Simulation summary

- perovskite LaScO$_{3}$, +0.8% biaxial strain in the (001) plane: r²SCAN+SOC calculated energy gap 4.50 eV [measured: unstrained LaScO3 (Pnma): band gap = 6.0 eV (onset of optical conductivity)]
- CaAuMgSi$_{2}$ (I$\bar{4}$m2): r2SCAN lowest q = 0 optical phonon frequency ν$_{opt}$ (minus sign if imaginary) 97.57 1/cm
- YAgSeS (P3m1): HSE06 average volume per atom 24.9 Å³/atom
- ordered Sc$_{3}$Al$_{0.5}$Ga$_{0.5}$N (Fm$\bar{3}$m): PBEsol density of states within about 0.4 eV of the Fermi energy 0.432 states/eV per atom, Hill shear modulus 93.16 GPa, Young's modulus E in the Hill approximation 221.3 GPa, highest Γ-point phonon frequency of the simulation cell 528.1 1/cm, mixing enthalpy with respect to Pm$\bar{3}$m Sc$_{3}$GaN and Pm$\bar{3}$m Sc$_{3}$AlN 0.964 meV per atom, ν (Hill average) 0.188
- InSiTe$_{3}$ (P$\bar{3}$1m): vdW-DF-cx average volume per atom 30.7 Å³/atom
- CaCo$_{2}$SiPb (I4mm): r2SCAN D$_{calc}$ 7.308 g/cc, ⟨d$_{NN}$⟩ 2.457 angstrom, a 3.990 angstrom, c-axis lattice parameter 11.22 angstrom, ⟨d⟩ from the Pb site to its 4 NNs 2.573 angstrom
- V$_{2}$Ag$_{3}$Au$_{5}$ (Amm2): PBEsol (remark: doubtful: the cells may be in different spin or electronic states, so their differences needn't come from the stated change) density of states within about 0.4 eV of the Fermi energy 0.672 states/eV per atom, highest Γ-point phonon frequency of the simulation cell 239.0 1/cm
- Ir$_{2}$B$_{3}$ (P6$_{3}$/mmc): PBEsol c$_{33}$ 823.6 GPa, c$_{44}$ 130.4 GPa, ν (Hill average) 0.331, polycrystalline P-wave velocity 5.832 km s⁻¹, shear sound speed (polycrystalline) 2.933 km s⁻¹, θ$_{D}$ from the mean sound velocity 453.4 K
- Ca$_{2}$MgPd$_{2}$ (Immm), +1.6% biaxial strain in the (001) plane: LDA average volume per atom 21.4 Å³/atom
- PtPd6Cu (Fm-3m): HSE06 lowest q = 0 optical phonon frequency ν$_{opt}$ (minus sign if imaginary) 96.56 1/cm
- ordered PbMgSe$_{0.5}$S$_{0.5}$Te (Pm): r2SCAN (remark: without LO-TO splitting) ω$_{max}$(Γ) 252 1/cm
- In$_{2}$Al$_{2}$NSb$_{3}$ (P$\bar{4}$m2): r2SCAN density of states within about 0.2 eV of the Fermi energy 0.087 states/eV per atom
- TiLi (P4/nmm): HSE06 (remark: doubtful) density of states within about 0.2 eV of the Fermi energy 0.654 states/eV per atom, average Fermi velocity 3.338 10⁵ m/s
- Fe$_{4}$Co$_{5}$ (I4/mmm), on the lattice of Fe4Pd5: PBEsol (remark: without LO-TO splitting) ω$_{max}$(Γ) 180 1/cm
- Zr$_{2}$TiS$_{3}$H$_{3}$Cl$_{3}$ (Cm): r²SCAN+D3(BJ) ⟨d⟩ from the Cl site to its 6 NNs 2.626 angstrom
- ZrTi$_{2}$AlB (P4/mmm): MS-B86bl calculated energy gap 0.00 eV